First-principles data

## Ca2O12Si3Sn2 (space group I41/acd)
r2SCANh results
volume: 11.8 Å³/atom

## L12 Ir3V
DFT (PBE) results
volume: 14.1 Å³/atom
experiment: volume 13.83 Å³/atom (diffraction)

## lithium tellurite (space group P-1)
r2SCAN meta-GGA results
volume: 13.9 Å³/atom
experiment: Li2TeO3 (C2/m): volume 27.53 Å³/atom (diffraction)

## NaFeP (space group P4/nmm), no spin
r2SCAN meta-GGA results
volume: 15.8 Å³/atom

## FeGeKO4 (space group P63)
r2SCAN meta-GGA results
volume: 16.4 Å³/atom

## Sb5VZr3 (space group P63/mcm)
DFT (PBE) results
volume: 22.5 Å³/atom

## BaGe2Ni2 (space group C2/m)
r2SCAN+rVV10 results
volume: 20.2 Å³/atom

## CaKMnO4 (space group Fdd2)
r2SCAN+U results
volume: 15.0 Å³/atom